{"compound": "La₃RhAg₂In₃", "space_group": "#157", "system": "Zn-on-In substitution, 1 in every 9 substituted", "method": "DFT-r2SCAN", "substitution energy [eV]": 0.69}
{"compound": "Bi4Si3O12", "space_group": "I-43d", "system": "Li substituting for Bi, 1 in 8", "method": "DFT-PBEsol", "computed widest gap near the Fermi level [eV]": 3.382, "computed gap between filled and empty levels [eV]": 0.359, "experimental value": "undoped Bi4Si3O12 (I-43d): optical gap 4.35 eV (single crystal, transmission cut-off wavelength)"}
{"compound": "ZrCoGa₂", "space_group": "#63", "system": "(0 0 1) facet, 9.5 Å thick layer", "method": "DFT-r2SCAN", "work function [eV]": 4.31}
{"compound": "ScAgSn", "space_group": "#187", "system": "(112̄0) facet, 9.3 Å thick layer", "method": "DFT-PBEsol", "work function [eV]": 4.30}
{"compound": "Cs₂Li₂ZrSe₄", "space_group": "#21", "system": "neutral Li vacancy (site 2 of 2), 36-atom cell, chemical potentials of the pure elements", "method": "SevenNet-l3i5 (machine-learned potential)", "defect formation energy [eV]": 2.14}
{"compound": "RhSbO₄", "space_group": "#14", "system": "(0 1 0) facet, 4.6 Å thick layer", "method": "DFT-r2SCAN", "surface energy [J/m2]": 1.36}
{"compound": "Pd3Se4", "space_group": "R-3m", "system": "neutral Se-on-Pd antisite (next to 6 Se), 28-atom cell", "method": "optB88-vdW", "density of states within about 0.4 eV of the Fermi level [states/eV per atom]": 0.439}
{"compound": "ordered Sn₀.₄₃₇₅Ge₀.₃₇₅Si₀.₁₈₇₅", "space_group": "#156", "system": "Al-on-Sn substitution (site 5 of 7), 1 in every 21 substituted", "method": "DFT-r2SCAN", "lattice constant a [Å]": 4.217, "lattice constant c [Å]": 28.18, "mean distance from the doped site to its 4 nearest neighbours [Å]": 2.519, "change in volume per atom [%]": -1.063}
{"compound": "TiAg₂Al", "system": "thin film exposing the (110) face, thickness of about 8 Å, with substitution of the outermost Ti by Nb", "method": "DFT-r2SCAN", "density of states within about 0.2 eV of the Fermi level [states/eV per atom]": 0.794}
{"compound": "Zr₃CoAl₃Sn₂", "space_group": "#189", "system": "(101̄0) facet, 6.0 Å thick layer", "method": "PBEsol+DMFT", "largest lasting moment of a d shell in the paramagnet [μB]": 0.074, "largest instantaneous moment of a d shell [μB]": 1.405}
{"compound": "CaAuSb", "space_group": "#186", "system": "(101̄0) facet, 4.0 Å thick layer", "method": "SG4", "remark": "doubtful: it includes the strain energy of another functional's geometry", "surface energy [J/m2]": 0.82}
{"compound": "zircon-type yttrium vanadate", "system": "Al-on-vanadium substitution, 1 in every 6 substituted", "method": "BEEF-vdW", "net spin moment of the cell [μB]": 2, "largest spin moment on one atom [μB]": 0.337}
{"compound": "mercury(II) selenide", "space_group": "#36", "method": "SOGGA", "volume [Å³/atom]": 28.7, "experimental value": "HgSe (F-43m): volume 28.07 Å³/atom (diffraction)"}
{"compound": "Ca₂MgS₃", "space_group": "#164", "system": "Sb-on-Mg substitution, 1 in every 4 substituted", "method": "DFT-HSE06", "remark": "doubtful", "net spin moment of the cell [μB]": 0.500, "largest spin moment on one atom [μB]": 0.213}
{"compound": "YCoAl₂", "system": "thin film exposing the (001) face, thickness of about 14 Å, with substitution of the outermost Al by Ga", "method": "DFT-r2SCAN", "work function [eV]": 4.29}
{"compound": "SrZn₄Ge₃", "space_group": "#123", "system": "neutral Sr vacancy, 32-atom cell, chemical potentials of the pure elements", "method": "r2SCAN+SOC", "remark": "doubtful: it includes the strain energy of another functional's geometry", "defect formation energy [eV]": 2.84}
{"compound": "Hf₂Pt₂InBi", "space_group": "#122", "system": "neutral Bi-on-Pt antisite, 24-atom cell, chemical potentials of the pure elements", "method": "SevenNet-l3i5+D3(BJ) (machine-learned potential)", "defect formation energy [eV]": 4.23}
{"compound": "MgHg4Te5", "space_group": "R3m", "system": "(010) surface, 6.9 Å film", "method": "AM05", "remark": "doubtful: the cell's symmetry or starting geometry may have kept it from a lower structure", "electron affinity [eV]": 3.71}
{"compound": "MoAl5", "space_group": "C2/c", "system": "Fe substituting for Al (next to 9 Al and 3 Mo), 1 in 30", "method": "DFT-r2SCAN", "substitution energy [eV]": 0.31}
{"compound": "β-tungsten diphosphide", "system": "Ge-on-W substitution, 1 in every 12 substituted", "method": "r2SCAN+SOC", "remark": "doubtful: it includes the strain energy of another functional's geometry", "substitution energy [eV]": 3.76}
{"compound": "Ca₂Ni₂Ga₃", "space_group": "#12", "system": "(1 0 0) facet, 4.5 Å thick layer", "method": "SG4", "density of states within about 0.2 eV of the Fermi level [states/eV per atom]": 0.697}
{"compound": "Ti2Ag", "space_group": "I4/mmm", "method": "DFT-r2SCAN", "lattice constant a [Å]": 2.933, "lattice constant c [Å]": 11.91, "density [g/cm³]": 6.600, "mean distance to the nearest neighbour [Å]": 2.830, "shortest distance between two atoms [Å]": 2.789, "experimental value": "a = 2.95 Å (MoSi2 type (C11b))"}
{"compound": "carborundum", "space_group": "#156", "system": "Cu-on-Si substitution (site 5 of 5), 1 in every 35 substituted", "method": "DFT-PBEsol", "net spin moment of the cell [μB]": 3, "largest spin moment on one atom [μB]": 0.547}
{"compound": "PuRu", "space_group": "Pm-3m", "system": "(110) surface, 9.4 Å film", "method": "DFT-PBEsol", "remark": "doubtful", "net moment [μB/atom]": 2.17}